DFT results

crystal & space group & case & method & remark & result & experimental value \\
\hline
NbS2 & P42/mnm & - & r²SCAN & - & calculated band-gap energy 0.00 eV & NbS2 (2H, P63/mmc): band gap 0 eV (a metal, no gap) \\
Ag2CdSiSe2Te2 & C2 & - & GGA-PBEsol & - & electron effective mass 0.06 m_0 & - \\
aluminium nitride & F$\bar{4}$3m, no. 216 & at 12 gigapascals & evGW0@r²SCAN & - & calculated band-gap energy 5.34 eV & AlN (zincblende, F-43m) at ambient pressure: band gap 5.34 eV \\
Al$_3$Ga$_3$Sb$_4$As$_2$ & P3m1, no. 156 & - & PET-OMat-S (machine-learned potential) & - & compression modulus 51 GPa & - \\
Ca2FeO3Cl & P4/nmm & -1% biaxial strain in the (001) plane & r²SCAN & - & magnetic moment per atom 0.67 μB/atom & - \\
S & Pnnm & at 1.5 GPa & r²SCAN+D3(BJ) & - & electron effective mass 0.56 m_0 & - \\
Pu$_2$InSi & P4/mmm, no. 123 & - & GGA-PBEsol & not the ground state & ΔE$_f$ -0.39 eV per atom & - \\
D022 Mn$_3$Ga & - & - & GGA-PBEsol & not the ground state & mean density of states in a window of roughly ±0.2 eV centred on E$_F$ 1.081 states/eV per atom; ⟨v$_F$⟩ 1.991 10⁵ m/s; spin polarisation in the vicinity of the Fermi level 37.47 %; highest spin moment of any atom 1.899 μ_B & ordered moment 3 μB (powder, for Mn, neutron diffraction) \\
Na$_2$HgSiS$_3$Se & Cm, no. 8 & - & GW (G0W0 from PBE) & - & calculated minimum direct energy gap 2.867 eV & - \\
ordered CdS$_{0.6}$Te$_{0.4}$ & Imm2, no. 44 & - & HSE & - & volume 29.1 Å³/atom & - \\
AgTe$_2$O$_5$ & C2/c, no. 15 & lattice fixed to that of AgSe$_2$O$_5$ & r²SCAN+D3(BJ) & - & mean nearest-neighbor separation 1.921 Å; average of the 3 shortest interatomic distances from the Te site 1.904 Å & - \\
Ga$_3$AlNSb$_3$ & R3m, no. 160 & - & OFR2 & doubtful: it includes the strain energy of another functional's geometry & ΔE$_f$ 0.00 eV per atom & - \\
MnIn$_2$AlO$_6$ & R3, no. 146 & - & PBEsol+DMFT & - & largest lasting magnetic moment of any d shell in the paramagnetic regime 3.897 μ_B; maximum instantaneous local moment of a d shell 3.968 μ_B & - \\
Zr$_6$FeBi$_2$ & P$\bar{6}$2m, no. 189 & - & HSE & - & mean density of states in a window of roughly ±0.2 eV centred on E$_F$ 0.510 states/eV per atom & - \\
Cr4ZrSe8 & P-3m1 & +0.75% biaxial strain in the (0001) plane & GGA-PBEsol & - & volume 19.6 Å³/atom & - \\
CAl4Br6O & R3m & on the lattice of CAl4Cl6O & rVV10 & - & mean nearest-neighbor separation 2.084 Å; mean radius of the first coordination shell around the bromine site 2.313 Å & - \\
bismuth nickel oxide & R3c, no. 161 & - & GGA-PBEsol & - & ΔE$_f$ -1.06 eV per atom & - \\
Ag$_2$CdSiSeTe$_3$ & P1, no. 1 & ordering with P1 symmetry, 42% of pairs unlike & PET-OMAD-S (machine-learned potential) & - & transverse elastic wave velocity in the polycrystal 1.581 km/s; Debye temperature from elastic constants 172.2 K & - \\
CoNi4Cu3 & P2/m & -1% biaxial strain in the (001) plane & PET-OMat-S (machine-learned potential) & - & volume 11.0 Å³/atom & - \\
Cu2ZnSiSe4 & Pmn21 & at 1.5 GPa & r²SCAN & - & cell length a 7.686 Å; b lattice parameter 6.722 Å; lattice parameter c 6.415 Å; theoretical density 5.375 g/cm³; mean nearest-neighbor separation 2.328 Å; shortest Zn–neighbor distance in the first coordination shell 2.421 Å & Cu2ZnSiSe4 (Pmn21): a = 7.83, b = 6.737, c = 6.449 Å (295 K, X-ray powder diffraction, on the paper's own axes); Cu2ZnSiSe4 (orthorhombic, Pmn21) at ambient pressure: density 5.25 g/cm³ (calculated from lattice parameters) \\
La4GeTeSe2 & I4/mmm & - & SevenNet-0 (machine-learned potential) & - & compression modulus 59 GPa & - \\
Fe$_3$Ir$_2$Pt$_4$Ni$_3$ & P2/m, no. 10 & - & GGA-PBEsol & - & average of the 12 shortest interatomic distances from the Ir site 2.636 Å & - \\
SrZrSeO$_6$ & P312, no. 149 & - & TASK & - & calculated band-gap energy 3.55 eV & - \\
CaPbAl2O5 & Cm & - & WC & doubtful: it includes the strain energy of another functional's geometry & ΔE$_f$ -2.58 eV per atom & - \\
Fe$_6$Ga$_2$N & P4/mmm, no. 123 & under biaxial strain of +2.4% in the (001) plane & GGA-PBEsol & - & lattice strain perpendicular to the (001) planes -3.671 % & - \\
gold monosulfide & P2$_1$/c, no. 14 & - & vdW-DF3-opt2 & - & calculated minimum direct energy gap 0.439 eV & - \\
SnGe$_3$S$_2$Te$_2$ & R$\bar{3}$m, no. 166 & - & MACE-MPA-0 (machine-learned potential) & - & compression modulus 54 GPa & - \\
Rb2NbBr6 & Fm-3m & - & r²SCAN & - & mean density of states in a window of roughly ±0.2 eV centred on E$_F$ 1.119 states/eV per atom; Hill shear modulus 7.28 GPa; Hill Young's modulus E$_H$ 18.66 GPa; single-crystal elastic constant C11 20.54 GPa; single-crystal elastic constant C12 11.03 GPa; single-crystal elastic constant C44 9.69 GPa & - \\
cadmium diiodide & - & 2D sheet & r²SCAN & - & calculated band-gap energy 2.92 eV & - \\
Na2Zn2GeSn & P-6m2 & - & PBEsol+SOC & - & calculated band-gap energy 0.00 eV & - \\
PbGeSeO$_6$ & P312, no. 149 & lattice fixed to that of PbGeTeO$_6$ & DD-RSH-CAM & - & calculated band-gap energy 3.49 eV & - \\
CrSn$_3$ & I4/mmm, no. 139 & - & PET-OMat-S (machine-learned potential) & without LO-TO splitting & ω$_{max}$(Γ) 119 cm^-1 & - \\